DFT results

We ran HSE06+D3(BJ) on Ba₂SnTiO₆ [Amm2] (ε_[001] = +1%, uniaxial) and found that its theoretical minimum vertical band gap is 4.309 eV.
When Al₂Se₃ [R3̄c] (cell parameters taken from Al₂S₃) is calculated with GW (G₀W₀@PBE), the theoretical minimum vertical band gap is 2.895 eV. Experiment gives unstrained Al2Se3 (wurtzite, P63mc) a band gap of 3.1 eV (298 K).
When wurtzite AlN (under biaxial strain of -0.75% in the (0001) plane) is calculated with revPBE+D3(BJ), the theoretical minimum vertical band gap is 4.515 eV. As measured, unstrained AlN (wurtzite, P63mc) has a band gap of 6.23 eV.
We ran HSE06 hybrid DFT on Sr2TiSnO6 [I4/m] (+1% uniaxial strain along [001]) and found that its theoretical minimum vertical band gap is 4.361 eV.
We ran HSE06 hybrid DFT on a free-standing 2D crystal of Hf₃SSe₃Te₂ and found that its theoretical minimum vertical band gap is 0.838 eV.
When ZrPtS₄ [C2/m] is calculated with r²SCAN+rVV10, the theoretical minimum vertical band gap is 0.902 eV.
When rhombohedral BaTiO3 [R3m] is calculated with rev-vdW-DF2, the theoretical minimum vertical band gap is 2.631 eV. Experimentally, BaTiO3 (P4mm) has a smallest direct gap of 3.05 eV (298 K, optical absorption).
When Ta₃VSe₁₆I₂ [F222] is calculated with DFT (PBE), the theoretical minimum vertical band gap is 0.282 eV.
We ran DFT (PBEsol) on wurtzite AlAs and found that its theoretical minimum vertical band gap is 1.698 eV. Measurements on AlAs (F-43m) find a smallest direct gap of 3.13 eV.
When cubic ZrO₂ is calculated with DFT (PBE), the theoretical minimum vertical band gap is 3.852 eV. In experiments on ZrO2 (monoclinic, P21/c), the smallest direct gap is 5.3 eV (electron energy loss spectroscopy).
We ran r²SCAN+D3(BJ) on W₄S₅Se₃ [Pm] (under biaxial strain of +1% in the (001) plane) and found that its theoretical minimum vertical band gap is 1.452 eV.
We ran GW (G₀W₀@PBE) on zinc-blende MgO and found that its theoretical minimum vertical band gap is 5.561 eV. In the lab, MgO (NaCl type, Fm-3m) shows a band gap of 8.0 eV.
We ran r²SCAN+D3(BJ) on InAl2AsSb2 [Cm] and found that its theoretical minimum vertical band gap is 0.988 eV.
We ran PBE0 on CSiO₄ [F4̄3m] and found that its theoretical minimum vertical band gap is 8.327 eV.
When ZnGeO₂ [Cmc2₁] is calculated with GW (G₀W₀@PBE), the theoretical minimum vertical band gap is 2.952 eV.
When Ba₃ZrHf₂O₉ [P4/mmm] (cell parameters taken from Ba₃ZrTi₂O₉) is calculated with HSE06 hybrid DFT, the theoretical minimum vertical band gap is 5.130 eV.